cubic GaV<sub>4</sub>Se<sub>8</sub>
functional: SCAN
magnetization M: 0.39 Bohr magnetons per atom
measured: GaV4Se8 (rhombohedral lacunar spinel, R3m): saturation moment per atom = 0.06462 μB (single crystal, in a saturating field, SQUID magnetometry)

Nb<sub>2</sub>HfO<sub>6</sub> (space group C222)
functional: PBE
E<sub>f</sub>: -2.61 eV/atom

Ta2AsP (space group Imm2), -3% biaxial strain in the (001) plane
functional: rSCAN
density of electronic states g(E) within roughly 0.2 eV on either side of the Fermi level: 0.116 states/eV per atom
energy relative to the unstrained structure: 37.18 meV per atom
average in-plane normal stress (+ tensile, − compressive): -12.16 GPa

Pb<sub>3</sub>Zn (space group P6<sub>3</sub>/mmc)
functional: LDA
density of electronic states g(E) within roughly 0.2 eV on either side of the Fermi level: 0.432 states/eV per atom
total energy with respect to the Fm-3m structure: 0.13 meV per atom

ε-Bi<sub>2</sub>O<sub>3</sub> (space group Pccn), (100) plane strained biaxially by +1%, remaining dimensions unchanged
functional: CHGNet 0.3.0 (machine-learned potential)
remark: doubtful: it relaxed to a cell whose proportions differ from the given one's by over 8%
energy relative to the unstrained structure: 0.801 meV per atom
average in-plane normal stress (+ tensile, − compressive): 0.774 GPa

ordered Al<sub>1.5</sub>Ga<sub>1.5</sub>N<sub>2</sub>Sb (space group Amm2)
functional: PET-OMAD-S (machine-learned potential)
remark: doubtful: it includes the strain energy of another functional's geometry
E<sub>f</sub>: -0.27 eV/atom

Nb<sub>2</sub>CSi (space group Pmmn)
functional: vdW-DF
remark: doubtful: it includes the strain energy of another functional's geometry
E<sub>f</sub>: -0.33 eV/atom

Ti<sub>2</sub>N<sub>2</sub>O (space group Cmc2<sub>1</sub>)
functional: MACE-MPA-0 (machine-learned potential)
VRH shear modulus G: 25.72 GPa
Young's modulus E in the Hill approximation: 68.76 GPa
isotropic Poisson ratio (VRH): 0.336
speed of sound (longitudinal, polycrystalline): 6.157 km/s
aggregate shear-wave velocity V<sub>S</sub>: 3.057 km/s
elastic Debye temperature θ<sub>D</sub>: 398.3 K

ordered Hf<sub>0.75</sub>Ti<sub>0.25</sub>Se<sub>2</sub>, 2D sheet, in-plane uniaxial ε = +0.5%, ⊥ shortest lattice translation
functional: PBEsol
EA: 5.32 eV

ZrNbPb<sub>2</sub>O<sub>6</sub> (space group Fm-3m)
functional: PBEsol
remark: doubtful: it includes the strain energy of another functional's geometry
E<sub>f</sub>: -2.28 eV/atom

ZnSr<sub>3</sub>HF<sub>7</sub> (space group Amm2)
functional: revPBE+D3(BJ)
hole conductivity effective mass (directional harmonic mean): 2.421 m_0

Pb3Sn2ZnSe6 (space group P4mm)
functional: PET-MAD-S 1.6 (machine-learned potential)
V/N: 27.6 Å3/atom

Pb2TiSnO6 (space group P4/mmm)
functional: rSCAN
remark: doubtful
CBM effective mass: 0.77 m_0

anatase TiO<sub>2</sub> (space group I4<sub>1</sub>/amd), sheared by +3% between the [110] and [001] axes
functional: PBEsol
remark: doubtful: the differences between the cells may be largely numerical noise or rounding
ε<sub>s</sub>: 48.5
measured: unstrained TiO2 (anatase, I41/amd): static permittivity = 31 (298 K, at 1 MHz)

Cs4ZrGeCl12 (space group R-3m)
functional: PET-OMat-S (machine-learned potential)
V/N: 33.8 Å3/atom

SnKSb (space group P6<sub>3</sub>mc)
functional: PET-OMAD-S+D3(BJ) (machine-learned potential)
VRH shear modulus G: 14.13 GPa
Young's modulus E in the Hill approximation: 35.64 GPa
elastic stiffness constant C<sub>11</sub>: 43.92 GPa
elastic stiffness constant C<sub>12</sub>: 19.47 GPa
elastic stiffness constant C<sub>13</sub>: 16.50 GPa
elastic stiffness constant C<sub>33</sub>: 33.75 GPa

ordered In<sub>0.5</sub>Al<sub>0.5</sub>P<sub>0.5</sub>Sb<sub>0.5</sub> (space group R3m)
functional: PET-OMat-S (machine-learned potential)
VRH shear modulus G: 29.09 GPa
Young's modulus E in the Hill approximation: 73.69 GPa
elastic stiffness constant C<sub>11</sub>: 96.92 GPa
elastic stiffness constant C<sub>12</sub>: 33.04 GPa
elastic stiffness constant C<sub>13</sub>: 26.88 GPa
elastic stiffness constant C<sub>33</sub>: 106.5 GPa

Mg<sub>2</sub>BaP<sub>2</sub> (space group P-3m1)
functional: optB88-vdW
remark: doubtful: the cell isn't fully relaxed
hole conductivity effective mass (directional harmonic mean): 0.361 m_0

W2B (space group I4/mcm)
functional: r2SCAN
density of electronic states g(E) within roughly 0.2 eV on either side of the Fermi level: 0.530 states/eV per atom

Sn2Pd (space group I4/mmm)
functional: rev-vdW-DF2
lowest zone-centre optic mode frequency (negative when imaginary): 58.70 cm-1

MoW<sub>2</sub>Si<sub>6</sub> (space group Fmmm), +1.6% [010] uniaxial strain
functional: PET-OMAD-S (machine-learned potential)
V/N: 13.5 Å3/atom

Mn3Pt (space group P63/mmc), +4.5% uniaxial strain along [1-100], other dimensions held
functional: PET-OMat-S (machine-learned potential)
energy relative to the unstrained structure: 14.99 meV per atom
stress along the uniaxial loading direction (positive for tension): 8.909 GPa

Ca2TiTaO6 (space group P4/mmm)
functional: PBE
V/N: 12.5 Å3/atom

SnWS<sub>2</sub>Se<sub>2</sub> (space group P-6m2)
functional: PBE
density of electronic states g(E) within roughly 0.2 eV on either side of the Fermi level: 0.288 states/eV per atom

SnGeSi2O8 (space group Imm2), +1.5% uniaxial strain along [010]
functional: r2SCAN
cell length a: 6.154 Å
unit-cell parameter b: 6.402 Å
c: 5.718 Å
density ρ: 5.535 g/cc
average distance from each atom to its closest neighbor: 1.801 Å
distance from germanium to the closest atom in its first coordination shell: 1.880 Å

AlCrO<sub>2</sub>Cl<sub>2</sub> (space group Pmm2), +1.5% [010] uniaxial strain
functional: HSE06
computed energy gap: 3.73 eV

GaCuSTe (space group I2<sub>1</sub>2<sub>1</sub>2<sub>1</sub>), (010)-plane biaxial strain: -0.8%
functional: PBE+D3(BJ)
remark: doubtful: the gap is so narrow that the bands may be inverted
CBM effective mass: 0.06 m_0

ordered NaTa<sub>0.5</sub>Nb<sub>0.5</sub>O<sub>3</sub> (space group P4/mmm)
functional: LDA
V/N: 12.0 Å3/atom

NiMnP (space group P-62m), (11-20)-plane biaxial strain: +1.6%
functional: r2SCAN
magnetization M: 1.00 Bohr magnetons per atom

InAs (space group Pa-3)
functional: LDA
cell length a: 7.334 Å
density ρ: 6.389 g/cc
average distance from each atom to its closest neighbor: 2.596 Å
measured: InAs (F-43m): density = 5.68 g/cm³ (300 K)

BaSrMg4Sb4 (space group P-3m1), on the lattice of BaSrMg4Bi4
functional: HSE06@PBE
computed direct band gap: 1.844 eV

Co<sub>2</sub>RuZrSi<sub>4</sub> (space group Pm), under 8 GPa
functional: r2SCAN
density of electronic states g(E) within roughly 0.2 eV on either side of the Fermi level: 0.443 states/eV per atom